Computed values

Mn1 Se2 Zn1 [No. 156] by DFT-LDA → theoretical band gap 0.17 eV
SiGe5N8 [Pm] by HSE06 hybrid DFT → theoretical band gap 4.04 eV
ordered In0.5Ga1.5O3 [No. 146] by DFT (PBE) → theoretical band gap 1.88 eV; vs experiment: In0.5Ga1.5O3 (alloy, monoclinic beta-Ga2O3 type (dominant), C2/m): band gap 4.55 eV (film)
C1 Hf1, (001) surface slab, slab thickness of about 12 Å by DFT-LDA → theoretical band gap 0.00 eV